First-principles data

- HfSi (Fm3̄m): TM cell volume per atom 19 A^3/atom; vs measured: HfSi (Pnma): volume = 16.97 Å³/atom (diffraction)
- SrGeSeO₆ (P312): SevenNet-l3i5 (machine-learned potential) cell volume per atom 13 A^3/atom
- HfBC (P6₃/mmc): PET-OMat-S (machine-learned potential) cell volume per atom 9 A^3/atom
- Sn₂Ge₃Si₃ (Pm): HSE12s+SOC cell volume per atom 24 A^3/atom
- B1 PbTe, +2.4% uniaxial strain along [111]: SG4 cell volume per atom 33 A^3/atom; vs measured: unstrained PbTe (Fm-3m): volume = 29.18 Å³/atom (diffraction)
- HfTaNbC₂ (C2): HISS cell volume per atom 14 A^3/atom
- PdAg₂Sn₄ (R3̄m): BEEF-vdW cell volume per atom 25 A^3/atom
- CaLu₂SnO₆ (R3): r²SCAN+D3(BJ) cell volume per atom 13 A^3/atom
- TaRu3 (P63/mmc): vdW-DF3-opt1 cell volume per atom 14 A^3/atom
- BaSrAs₂ (P6̄m2): PET-OMAD-S (machine-learned potential) cell volume per atom 33 A^3/atom
- Bi₂Te₅ (C2/m): HSE06+D3(BJ) cell volume per atom 33 A^3/atom
- Cs₂Na₃LiF₆ (C2): r²SCAN+D3(BJ)-ATM cell volume per atom 16 A^3/atom